Simulation summary

1. half-Heusler NiZnSb: DFT-LDA near-Fermi-level density of states (DOS, window half-width ≈ 0.2 eV) 0.372 states/eV per atom, mean Fermi velocity ⟨v_F⟩ 8.534 10⁵ m/s
2. FeCoPtNi (No. 47): DFT (PBEsol) near-Fermi-level density of states (DOS, window half-width ≈ 0.2 eV) 0.716 states/eV per atom, spin polarisation near the Fermi level -41.25 %, maximum local spin moment 2.844 μ_B
3. MgCu2 (No. 191), on the lattice of LaCu2: PBE+D3(BJ) near-Fermi-level density of states (DOS, window half-width ≈ 0.2 eV) 0.370 states/eV per atom, mean Fermi velocity ⟨v_F⟩ 9.621 10⁵ m/s
4. CoPtCu (No. 156), +0.8% biaxial strain in the (0001) plane: DFT-LDA near-Fermi-level density of states (DOS, window half-width ≈ 0.2 eV) 0.967 states/eV per atom, mean Fermi velocity ⟨v_F⟩ 3.560 10⁵ m/s, spin polarisation near the Fermi level -61.95 %, maximum local spin moment 1.690 μ_B
5. HfNbSe4, 2D sheet, +1% uniaxial strain in its plane, at right angles to a shortest lattice vector: SCAN near-Fermi-level density of states (DOS, window half-width ≈ 0.2 eV) 0.372 states/eV per atom
6. InCu (No. 123): DFT (r2SCAN) near-Fermi-level density of states (DOS, window half-width ≈ 0.2 eV) 0.325 states/eV per atom
7. LiFeAs (lithium iron arsenide) (No. 129): DFT (PBEsol) near-Fermi-level density of states (DOS, window half-width ≈ 0.2 eV) 0.613 states/eV per atom, spin polarisation near the Fermi level -39.29 %, maximum local spin moment 0.336 μ_B
8. KCo2Se2 (I4/mmm), at 1.5 GPa: DFT (PBE) near-Fermi-level density of states (DOS, window half-width ≈ 0.2 eV) 0.781 states/eV per atom, spin polarisation near the Fermi level 33.88 %, maximum local spin moment 0.889 μ_B; vs expt.: KCo2Se2 (I4/mmm): ordered moment 0.6 μB (for Co, give or take 0.1, at 3.5 K, by neutron diffraction, on a powder)
9. Mn3AgZn4 (Cmmm): DFT (PBEsol) near-Fermi-level density of states (DOS, window half-width ≈ 0.2 eV) 0.650 states/eV per atom, spin polarisation near the Fermi level -54.93 %, maximum local spin moment 2.986 μ_B
10. TaPbS2 (No. 194): RPBE near-Fermi-level density of states (DOS, window half-width ≈ 0.2 eV) 0.326 states/eV per atom
11. CoNiGeSi (No. 31), -1.2% uniaxial strain along [010]: DFT-LDA near-Fermi-level density of states (DOS, window half-width ≈ 0.2 eV) 0.343 states/eV per atom, strain energy per atom 0.540 meV atom⁻¹, σ (uniaxial, tension positive) -1.242 GPa
12. Bi2RuVO6 (No. 123), at 12 GPa: PBEsol+U+D3(BJ) (remark: doubtful) near-Fermi-level density of states (DOS, window half-width ≈ 0.2 eV) 0.412 states/eV per atom, spin polarisation near the Fermi level 62.83 %, maximum local spin moment 1.206 μ_B